First-principles data

Pb2Si3Ge5 (space group I-4m2)
functional: rev-vdW-DF2
remark: without LO-TO splitting
highest phonon wavenumber at q = 0 (without LO–TO splitting): 356 1/cm

CoAgZn2 (space group P4/mmm), -0.5% biaxial strain in the (001) plane
functional: PW91
remark: without LO-TO splitting
highest phonon wavenumber at q = 0 (without LO–TO splitting): 223 1/cm

Ga3AlN4 (space group P-43m), +0.5% uniaxial strain along [111]
functional: PBEsol
remark: without LO-TO splitting
highest phonon wavenumber at q = 0 (without LO–TO splitting): 691 1/cm

PbSrTi2O6 (space group I-42m)
functional: PBE
remark: without LO-TO splitting
highest phonon wavenumber at q = 0 (without LO–TO splitting): 775 1/cm

fluorite-type ScH2 (space group Fm-3m), +1% biaxial strain in the (001) plane
functional: PBEsol
remark: without LO-TO splitting
highest phonon wavenumber at q = 0 (without LO–TO splitting): 1199 1/cm

WRu3O8 (space group C2/m)
functional: PET-OMAD-S (machine-learned potential)
remark: without LO-TO splitting
highest phonon wavenumber at q = 0 (without LO–TO splitting): 784 1/cm

Pb2SeTe (space group P4mm), +1% uniaxial strain along [001], other dimensions held
functional: r2SCAN
remark: without LO-TO splitting
highest phonon wavenumber at q = 0 (without LO–TO splitting): 110 1/cm

ScIn4Al3N8 (space group Pm)
functional: PET-OMAD-S+D3(BJ) (machine-learned potential)
remark: without LO-TO splitting
highest phonon wavenumber at q = 0 (without LO–TO splitting): 756 1/cm

ZrSnSe3Te, 2D sheet, +1.5% biaxial strain in its plane
functional: PET-OMAD-S (machine-learned potential)
remark: without LO-TO splitting
highest phonon wavenumber at q = 0 (without LO–TO splitting): 240 1/cm

Co6Ag (space group P-3m1)
functional: EAM (force field)
remark: without LO-TO splitting
highest phonon wavenumber at q = 0 (without LO–TO splitting): 317 1/cm

BiSbAs2O8 (space group Pm)
functional: rVV10
remark: without LO-TO splitting
highest phonon wavenumber at q = 0 (without LO–TO splitting): 835 1/cm

Nb3Sb (space group Pm-3n), -1.2% biaxial strain in the (001) plane
functional: LDA
remark: without LO-TO splitting
highest phonon wavenumber at q = 0 (without LO–TO splitting): 260 1/cm
expt.: unstrained Nb3Sb (Pm-3n): highest zone-centre phonon = 264.6 cm⁻¹ (single crystal, 33 K, Raman scattering)

CoAl2O4 (space group Fd-3m), +2.4% biaxial strain in the (001) plane
functional: PET-OMat-S (machine-learned potential)
remark: without LO-TO splitting
highest phonon wavenumber at q = 0 (without LO–TO splitting): 725 1/cm
expt.: unstrained CoAl2O4 (Fd-3m): highest zone-centre phonon = 751 cm⁻¹ (powder, Raman)

RuNi (space group P4/mmm), on the lattice of RuIr
functional: PBE
remark: without LO-TO splitting
highest phonon wavenumber at q = 0 (without LO–TO splitting): 151 1/cm

NaFeAs (space group P4/nmm), +2% uniaxial strain along [001], other dimensions held
functional: PBE
remark: doubtful; without LO-TO splitting
highest phonon wavenumber at q = 0 (without LO–TO splitting): 295 1/cm
expt.: unstrained NaFeAs (P4/nmm): highest zone-centre phonon = 281 cm⁻¹ (single crystal, polarised Raman scattering)

PbHg2Zn2S5 (space group Imm2)
functional: MACE-MPA-0 (machine-learned potential)
remark: without LO-TO splitting
highest phonon wavenumber at q = 0 (without LO–TO splitting): 289 1/cm

NaLiH2 (space group P4/mmm)
functional: PBE+D3(BJ)
remark: without LO-TO splitting
highest phonon wavenumber at q = 0 (without LO–TO splitting): 1080 1/cm

TiNbAl6 (space group C2/m)
functional: PET-MAD-S 1.6 (machine-learned potential)
remark: without LO-TO splitting
highest phonon wavenumber at q = 0 (without LO–TO splitting): 349 1/cm

HfSnO4 (space group Cmmm), -2.25% biaxial strain in the (001) plane, other dimensions held
functional: PBEsol
remark: without LO-TO splitting
highest phonon wavenumber at q = 0 (without LO–TO splitting): 819 1/cm

ScTiN2 (space group P4/mmm), at 10 GPa
functional: PBEsol
remark: without LO-TO splitting
highest phonon wavenumber at q = 0 (without LO–TO splitting): 641 1/cm

CsCl-type FeAl, -1% uniaxial strain along [001]
functional: MACE-MPA-0 (machine-learned potential)
remark: without LO-TO splitting
highest phonon wavenumber at q = 0 (without LO–TO splitting): 299 1/cm

MgNi2In (space group Fm-3m), on the lattice of MgAg2In
functional: PBE
remark: without LO-TO splitting
highest phonon wavenumber at q = 0 (without LO–TO splitting): 162 1/cm

GdLiAl3 (space group I4mm)
functional: MACE-MPA-0 (machine-learned potential)
remark: without LO-TO splitting
highest phonon wavenumber at q = 0 (without LO–TO splitting): 530 1/cm

α-Sn (space group Fd-3m), +0.75% biaxial strain in the (001) plane
functional: r2SCAN
remark: without LO-TO splitting
highest phonon wavenumber at q = 0 (without LO–TO splitting): 187 1/cm
expt.: Sn (alpha-Sn, diamond structure, Fd-3m): highest zone-centre phonon = 197 cm⁻¹ (film, Raman spectroscopy)